First-principles data

Formula & Symmetry & System & Functional & Mean atomic volume [A^3/atom] & lab value \\
\hline
manganese aluminium boride MAB phase & - & -1% uniaxial strain along [100] & DFT (PBEsol) & 8.8 & unstrained Mn2AlB2 (Cmmm): volume = 9.35 Å³/atom (diffraction) \\
Lu2Ge2O7 & C2/m & - & r²SCAN+D3(BJ) & 13.5 & Lu2Ge2O7 (P41212): volume = 12.57 Å³/atom (diffraction) \\
Cu$_{3}$CsS$_{2}$ & P$\bar{3}$m1 & - & PBEsol+D3(BJ) & 24.1 & - \\
ordered CdSe$_{0.75}$Te$_{0.25}$ & Pm & - & Stillinger-Weber (force field) & 29.2 & - \\
TaPd3Si2 & P4/mmm & - & HISS & 14.5 & - \\
ordered Si$_{0.5}$Sn$_{0.5}$ & P$\bar{6}$m2 & at 1.5 GPa & DFT (r2SCAN) & 26.5 & - \\
AgKCsSb & P2$_{1}$/m & -3.6% biaxial strain in the (001) plane & r²SCAN+D3(BJ)+SOC & 36.1 & - \\
TiCo7 & Fm-3m & - & DFT (PBEsol) & 10.8 & - \\
Ag2AlGaS4 & I-4 & - & PET-OMAD-S (machine-learned potential) & 20.8 & - \\
Zn$_{3}$Cu$_{2}$O$_{5}$ & R3m & - & DFT (PBEsol) & 11.5 & - \\
ordered Zn$_{0.75}$Hg$_{0.25}$S$_{0.25}$Se$_{0.25}$Te$_{0.5}$ & Cm & - & AM05 & 26.0 & - \\
Rb$_{2}$Te$_{5}$ & C2/m & - & PET-OMAD-S (machine-learned potential) & 37.4 & - \\
In2Ga2AsSb3 & Pmm2 & -1% biaxial strain in the (100) plane & SG4 & 29.5 & - \\
Ag$_{2}$MgTe$_{2}$ & P$\bar{3}$m1 & - & vdW-DF3-opt2 & 25.1 & - \\
InBN$_{2}$ & P$\bar{4}$m2 & - & MS2 & 9.9 & - \\
Al$_{3}$CuNiPt & P3m1 & -2.4% uniaxial strain along [1-100] & DFT (r2SCAN) & 12.9 & - \\